DFT results

formula  symmetry  system  functional  result  observed
LaTe3  Cmcm  -  optB86b-vdW  E$_f$ -1.1 eV/atom  -
cubic yttrium oxide  Ia$\bar{3}$  -  LAK  B$_0$ 145 GPa  bulk modulus 149.5 GPa (single crystal, Brillouin scattering)
K$_2$S (potassium sulfide)  Fm$\bar{3}$m  on the r2SCAN+rVV10 structure  QSGW  calculated direct gap E$_g$^dir 5.60 eV  -
FeV$_2$O$_4$  Fd$\bar{3}$m  -  optB88-vdW  E$_f$ -2.2 eV/atom  -